DFT results

Calculations on monoclinic Zn3In4Te9 in C2 with HSE06 yield a computed E_g (direct) of 1.64 eV. Calculations on orthorhombic Ti2Si2O7 in Fdd2 with r2SCAN+U yield a computed E_g (direct) of 2.14 eV. With r²SCAN, we obtain for orthorhombic YVO4 (yttrium vanadate) in Pbcn (no spin) a computed E_g (direct) of 3.22 eV. Experimentally, YVO4 (I41/amd) has a band gap of 3.7 eV (phosphor host, Eu activated). With r2SCAN+rVV10, we obtain for monoclinic Ge3As2Se3 in P2 a computed E_g (direct) of 1.54 eV. With HSE06, we obtain for KMnMoO4F in C2/c a computed E_g (direct) of 4.06 eV, a computed band gap including spin-orbit coupling of 4.02 eV, a theoretical density of 3.55 g/cc and a ΔE vs. competing phases of -20 meV atom⁻¹. With r2SCAN+rVV10, we obtain for trigonal Hf2CO2 in P-3m1 a computed E_g (direct) of 2.19 eV. With HSE06, we obtain for monoclinic B5C2 in P2_1/c a computed E_g (direct) of 3.67 eV. Calculations on chalcopyrite ZnGeAs2 in I-42d with HSE06 yield a computed E_g (direct) of 1.12 eV. Experimentally, it has a band gap of 1.15 eV (chalcopyrite, at Γ). With r²SCAN, we obtain for orthorhombic Ba2Sr2Ca(BO3)3Cl in C222_1 a computed E_g (direct) of 4.76 eV. Calculations on Cu5FeSc2Ga3AlO13 in P3m1 with r2SCAN+U yield a computed E_g (direct) of 1.62 eV. Calculations on orthorhombic HfZrSnO6 in Pna2_1 with r2SCAN+rVV10 yield a computed E_g (direct) of 4.64 eV. With HSE06, we obtain for MgAl2(AsO4)2(OH)2·8H2O in P-1 a computed E_g (direct) of 6.39 eV. Calculations on hexagonal Sc4C2SBrCl in P6_3mc with HSE06 yield a computed E_g (direct) of 1.66 eV. With r2SCAN+U, we obtain for cubic MnSc2O4 in Fd-3m a computed E_g (direct) of 3.50 eV. Calculations on CrHfO5 in Pnna with r2SCAN+rVV10 yield a computed E_g (direct) of 1.86 eV. With r2SCAN+U+rVV10, we obtain for triclinic Bi2NiO5 in P-1 a computed E_g (direct) of 0.47 eV. Calculations on gamma-calcium orthosilicate in Pnma with r²SCAN yield a computed E_g (direct) of 4.93 eV. With HSEsol, we obtain for CsBPO4F in P3 a computed E_g (direct) of 8.16 eV, a theoretical density of 3.70 g/cc and a ΔE vs. competing phases of 24 meV atom⁻¹. Calculations on triclinic YReNSeF2 in P-1 with r2SCAN+rVV10 yield a computed E_g (direct) of 1.39 eV. With HSE06, we obtain for Li3Cd4VS8 in P-4 a computed E_g (direct) of 1.65 eV. With r²SCAN, we obtain for orthorhombic BiVO4 (bismuth vanadium tetraoxide) in C222_1 a computed E_g (direct) of 3.06 eV. Calculations on Fe7SiO12 in Fdd2 with r2SCAN+U yield a computed E_g (direct) of 0.89 eV. With HSE06, we obtain for LiInSe2 in Pna21 a computed E_g (direct) of 2.63 eV, a theoretical density of 4.39 g/cc and a ΔE vs. competing phases of -82 meV atom⁻¹. When LiInSe2 (Pna21) is measured, the band gap is 2.83 eV (300 K, UV-vis-NIR transmission) and the density is 4.47 g/cm³ (orthorhombic). With HSE06, we obtain for Mn3TeCl10 in Pnn2 a computed E_g (direct) of 2.85 eV.